Compound, Symmetry, Case, Functional, Remark, Result, experiment
hcp Ni, -, -, LDA, -, calculated band gap E_g 0.00 eV, "Ni (Fm-3m): band gap 0 eV (a metal, no gap)"
hexagonal Nd2O3, -, -, PBEsol+SOC, -, total magnetic moment per atom 1.18 μB/atom, -
WPd4, I4/m, -, r2SCAN, -, calculated density 13.61 g/cm^3; average nearest-neighbor distance 2.718 Å; cell parameter a 6.224 Å; cell length c 3.838 Å; average distance between W and its 12 nearest neighbours 2.747 Å, -
Ba2 Mg1 S2 Se2 Sr1, No. 6, 1 + 1 superlattice, PBEsol, -, enthalpy of formation -1.82 eV per atom, -
Ag1 Ti4, No. 139, -, MACE-MPA-0 (machine-learned potential), -, enthalpy of formation -0.02 eV per atom, -
Co1 Si1 V1, No. 194, -, r2SCAN, -, enthalpy of formation -0.43 eV per atom, -
Ag2 As1 P1 Se2, No. 11, 1 + 1 superlattice, r2SCAN, -, V/N 24.0 A^3/atom, -
Fe1 Pt2 W1, No. 123, -, r2SCAN, -, density of states N(E) averaged over approximately E_F ± 0.4 eV 0.535 states/eV per atom; spin polarization near the Fermi level -24.38 %; arithmetic mean of the Voigt and Reuss shear moduli 130.3 GPa; Hill-averaged Young's modulus 333.7 GPa; C11 534.6 GPa; C12 66.53 GPa, -
SrCaPd4Al2, P21/m, 2 + 2 superlattice, MACE-MPA-0 (machine-learned potential), -, bulk modulus B 46 GPa, -
ScCuSi, Pnma, -, PBEsol, -, density of states N(E) averaged over approximately E_F ± 0.4 eV 0.437 states/eV per atom, -
Bi1 Nb2 O8 Sb1, No. 8, 1 + 1 superlattice, MS0, -, calculated band gap E_g 2.22 eV, -
ordered GaP0.5Sb0.5, No. 12, -, PBEsol, -, enthalpy of formation -0.04 eV per atom, -
Al2 B1 C1 Zr6, No. 225, 1 + 1 superlattice, r2SCAN, "doubtful: the average over energy may be far from the value at the Fermi level itself, and can even change the other way", density of states N(E) averaged over approximately E_F ± 0.4 eV 0.453 states/eV per atom, -
ordered Cd0.5Hg0.5O, No. 51, 1 + 1 superlattice, HSE06+D3(BJ), -, calculated band gap E_g 0.00 eV, -
As2 C1 Cs1 K1, No. 8, 1 + 1 superlattice, HSE06, doubtful, electron effective mass m* 0.96 m_0, -
InCrFBr2, P4/mmm, -, vdW-DF2, -, density of states N(E) averaged over approximately E_F ± 0.4 eV 0.170 states/eV per atom; spin polarization near the Fermi level 99.87 %; max. atomic spin moment m_s 3.809 μB, -